Simulation summary

At the GGA-PBE level, Al3NiIrRu (P4mm) shows a ΔE_f of -0.79 eV per atom.
At the PBE0@PBE level, Ba2SrZr2SnO9 (P3m1) (+2% biaxial strain in the (0001) plane) shows a computed bandgap energy of 6.24 eV.
At the PW91 level, VNbLi2O6 (R3) (remark: doubtful: it includes the strain energy of another functional's geometry) shows a ΔE_f of -2.47 eV per atom.
According to GGA-PBE, NiIrRu2 (Pmm2) (+1.5% axial strain in the [100] direction) has an atomic volume of 13.4 Å3/atom.
At the MS2 level, CoIr2NiSi4 (Pm) (-1.5% biaxial strain in the (001) plane) shows an average DOS within approximately ±0.2 eV of the Fermi level of 0.281 states/eV per atom.
At the PET-OMat-S+D3(BJ) (machine-learned potential) level, MgSn5O6 (P4mm) (+1.6% biaxial strain parallel to (001)) shows an energy difference ΔE with respect to the unstrained lattice of 4.257 meV per atom and a direction-averaged in-plane stress σ_ip (positive for tension) of 2.453 GPa.
At the GGA-PBE level, aluminum phosphate (P63mc) (+1.2% biaxial strain parallel to (0001)) (remark: doubtful) shows a hole eff. mass (directional harmonic avg.) of 1.820 m_0.
According to DFT-LDA, PbRuO3 (Pm-3m) (remark: doubtful) has a B_0 of 219 GPa. In experiments on PbRuO3 (orthorhombic perovskite Pbnm, Pnma), the bulk modulus is 189.8 GPa (powder, 300 K, synchrotron XRD in diamond anvil cell).
At the DFT-LDA level, Al4GaInAs6 (C222) shows an effective mass of electrons of 0.07 m_0.
At the GGA-PBE level, InLu3N4 (I4/mmm) (remark: doubtful: it includes the strain energy of another functional's geometry) shows a ΔE_f of -1.46 eV per atom.
According to GGA-PBEsol, Cd4Ni (Im-3m) (remark: doubtful) has an average DOS within approximately ±0.2 eV of the Fermi level of 0.344 states/eV per atom.
According to rev-vdW-DF2, W2Mo2Se7Te (Pm) has an a of 6.890 Å, a lattice constant b of 3.334 Å, a c-axis lattice parameter of 11.54 Å, a density of 8.077 g/cm^3, a mean NN distance of 2.556 Å and an interaxial angle β in the conventional cell of 106.0 degrees.
At the GGA-PBEsol level, WFe2 (P63/mmc) (remark: doubtful) shows an average DOS within approximately ±0.4 eV of the Fermi level of 1.179 states/eV per atom and a largest on-site spin moment of 1.011 μ_B.
At the GGA-PBEsol level, AgTi (Pm-3m) shows a magnetic moment of 0.50 μ_B/atom.
According to GGA-PBEsol, VTaAl2O8 (Cm) has a ΔE_f of -2.82 eV per atom.
At the MACE-MPA-0 (machine-learned potential) level, hcp scandium (3 GPa) shows a lowest zone-center optical phonon frequency (negative if imaginary) of 149.1 cm⁻¹.